Task: estimate the AM05 result for V5B2Si T2 phase (under biaxial strain of -1% in the (001) plane).
Answer: calculated band-gap energy 0.00 eV

Task: estimate the r²SCAN result for F14 Ge1 Si1 Tl6 (Cmmm) ((100) biaxial strain, ε∥ = +2.4%, ε⊥ = 0).
Answer: calculated band-gap energy 3.92 eV

Task: estimate the LDA result for Cd2 Ga2 O5 (P-3m1) (P = 4 GPa).
Answer: calculated band-gap energy 0.72 eV

Q: What does optB86b-vdW give for TiW2Si2C5 (R3m)?
A: The calculated band-gap energy is 0.00 eV.

Task: estimate the GW (G0W0 from PBE) result for C3 Si2 Sn1 (P3m1).
Answer: calculated band-gap energy 1.27 eV

Q: What does PW91 give for Ba1 O6 Pb1 Sn2 (P4/mmm)?
A: The calculated band-gap energy is 0.70 eV.

Q: What does PBE+U give for CdCl2-type manganese chloride (remark: not the ground state)?
A: The calculated band-gap energy is 3.99 eV.

Q: What does PBEsol give for AgCuS (P4/nmm) (+1.2% biaxial strain in the (100) plane)?
A: The calculated band-gap energy is 0.00 eV.
Experiment gives unstrained AgCuS (room-temperature orthorhombic (beta), Cmc21) a band gap of 1.25 eV (powder, 300 K, diffuse reflectance).

Q: What does GFN1-xTB (tight binding) give for C2 Ge3 Si4 Sn1 (Cm) ((001) biaxial strain, ε∥ = +2%, ε⊥ = 0)?
A: The calculated band-gap energy is 0.00 eV.

Q: What does HSE06@PBE give for ordered SnS1.25Se0.75 (Cm)?
A: The calculated band-gap energy is 1.18 eV.
Experimentally, SnS1.25Se0.75 (alloy, P-3m1) has an optical gap of 1.71 eV (300 K, piezoreflectance).

Q: What does r²SCAN give for Ruddlesden-Popper strontium orthotitanate (P = 2 GPa)?
A: The calculated band-gap energy is 2.46 eV.
Experimentally, Sr2TiO4 (I4/mmm) at ambient pressure has a band gap of 3.52 eV (powder, 295 K, diffuse reflectance).

Q: What does WC give for Li2 Na2 O1 Se1 (R-3m) (constrained to the Na2Li2OTe lattice)?
A: The calculated band-gap energy is 1.12 eV.